First-principles data

| formula | symmetry | system | method | result | expt. |
|---|---|---|---|---|---|
| Sc₂Si₃ | Pmma | NM calculation | DFT-r2SCAN | ρ_calc 3.33 g/cm³; cohesion energy 5.03 eV/atom; Fermi-level density of states 0.43 per eV per atom | - |
| ThOTe | P4/nmm | - | DFT-r2SCAN | E_form -2.90 eV/atom | - |
| Lu2I3Cl3 | R3 | - | r2SCAN+rVV10 | magnetization M 0.00 μB per atom | - |
| Ba₂Fe₂OS₂F₂ | I4/mmm | - | DFT-r2SCAN | ρ_calc 5.17 g/cm³ | - |
| RbAu | Pm-3m | compare: elements | RPBE | volume calculated with the RPBE functional 42.51 Å³ per atom; RPBE enthalpy of formation ΔH_f at 0 K -0.364 eV/atom | volume 34.64 Å³/atom (diffraction) |
| cubic KClO₄ | F-43m | - | DD-r2SCANH | calculated energy band gap 10.43 eV | KClO4 (Pnma): band gap 6.0 eV (approximate value) |
| RbTlCa₂F₆ | Fm-3m | - | DD-r2SCANH with spin-orbit coupling | calculated energy band gap 8.47 eV | - |
| KSnI3 | Cmcm | - | DFT-HSE06 | calculated energy band gap 2.36 eV | - |
| AgTcCl₆ | C2 | - | HSE06+D3 | calculated smallest valence-to-conduction band separation at the same k-point 0.77 eV; ρ_calc 3.89 g/cm³ | - |
| YGe2 | P6/mmm | - | DFT-r2SCAN | ρ_calc 6.01 g/cm³; cohesion energy 4.48 eV/atom; Fermi-level density of states 0.437 per eV per atom | - |
| Co₂VGe | Fm-3m | - | DFT-r2SCAN | E_form -0.24 eV/atom | - |
| CsSiTe₃ | Cc | - | diffusion Monte Carlo on cohesion (with LDA's fixed nodes, against r2SCAN+rVV10) | DMC correction to the cohesive energy -0.05 eV/atom | - |